r2SCAN meta-GGA gives NbTi3Si2Ge2 in Pmmm a ΔHf of -0.44 eV/atom. DFT (PBE) predicts that Al2NP in P3m1 has a ΔHf of -0.68 eV/atom. PBE+U gives Ba2YNi3O7 in Pmmm a ΔHf of -2.23 eV/atom. optB88-vdW gives TiHf2NbS8 in Cmm2 a ΔHf of -1.53 eV/atom. revPBE gives ZnPbPSb in Pmm2 (remark: doubtful: it includes the strain energy of another functional's geometry) a ΔHf of 0.12 eV/atom. RPBE gives K2TaNbO6 in Fm-3m a ΔHf of -2.40 eV/atom. r2SCAN meta-GGA gives AuTe2I in Pmma (remark: doubtful: it includes the strain energy of another functional's geometry) a ΔHf of -0.18 eV/atom. DFT (PBE) predicts that alpha-quartz GeO2 has a ΔHf of -1.59 eV/atom. As measured, it has a formation enthalpy of -550 kJ/mol (298 K, thermochemical tables). r2SCAN meta-GGA predicts that BiScO3 in Pm-3m has a ΔHf of -2.23 eV/atom. DFT (PBE) predicts that AlGa5P6 in Cm has a ΔHf of -0.46 eV/atom. revPBE gives ScInSi2O7 in C2 (remark: doubtful: it includes the strain energy of another functional's geometry) a ΔHf of -2.53 eV/atom. PET-OMat-S (machine-learned potential) predicts that TiPdNi2Si8 in Cmmm has a ΔHf of -0.26 eV/atom. DFT (PBE) gives CsCl-type SiRu in Pm-3m a ΔHf of -0.63 eV/atom. When SiRu (phase not stated) is measured, the formation enthalpy is -84.098 kJ/mol. rVV10 predicts that HfTi2NbSi8 in Pm (remark: doubtful: it includes the strain energy of another functional's geometry) has a ΔHf of -0.38 eV/atom. DFT (PBEsol) gives Ta2NbRu3 in P4/mmm a ΔHf of -0.27 eV/atom. PET-OMat-S (machine-learned potential) predicts that CoFe in Imma (started as Imma) has a ΔHf of -0.04 eV/atom. rev-vdW-DF2 gives Ge8S2Se5Te in Pm a ΔHf of -0.25 eV/atom. rev-vdW-DF2 gives Ga4GeTe7 in P-3m1 a ΔHf of -0.16 eV/atom. r2SCAN meta-GGA predicts that ThPd2Ge2 in I4/mmm has a ΔHf of -0.85 eV/atom. DFT-LDA gives Li2TaNbO6 in R-3 (remark: doubtful: it includes the strain energy of another functional's geometry) a ΔHf of -2.99 eV/atom. SevenNet-0 (machine-learned potential) gives MoCoNi2 in Pmmm (remark: not the ground state) a ΔHf of -0.05 eV/atom. WC gives AuAg2CuIn in R3m (remark: doubtful: it includes the strain energy of another functional's geometry) a ΔHf of 0.09 eV/atom. vdW-DF-cx predicts that FeB-type ZrSi has a ΔHf of -1.01 eV/atom. Experiment gives it a formation enthalpy of -37 kcal/mol (FeB type, 298 K). vdW-DF-cx gives Mn3Ru3Ge2 in Amm2 (remark: doubtful: it includes the strain energy of another functional's geometry) a ΔHf of 0.01 eV/atom. DFT (PBEsol) gives Na2CuO2 in Immm (remark: doubtful: the run may have ended in a false, metastable or unconverged electronic or spin state) a ΔHf of -1.09 eV/atom. SevenNet-l3i5 (machine-learned potential) predicts that Pb2AlTaO6 in P4/mmm has a ΔHf of -2.20 eV/atom. PBE+D3(BJ) gives Zr2S3Se in R3m a ΔHf of -1.41 eV/atom. SevenNet-l3i5 (machine-learned potential) gives AuLi2AsSe4 in P-42m a ΔHf of -0.46 eV/atom. vdW-DF-C09 predicts that MnSTe in P-6m2 (remark: doubtful: it includes the strain energy of another functional's geometry) has a ΔHf of -0.33 eV/atom. DFT (PBE) gives NaFeF3 in Cmcm a ΔHf of -2.25 eV/atom. PBE+D3(BJ) predicts that LuScO2Cl2 in P4mm has a ΔHf of -3.09 eV/atom. r2SCAN meta-GGA gives PdMg2Zn in P4/mmm (remark: doubtful: it includes the strain energy of another functional's geometry) a ΔHf of -0.43 eV/atom.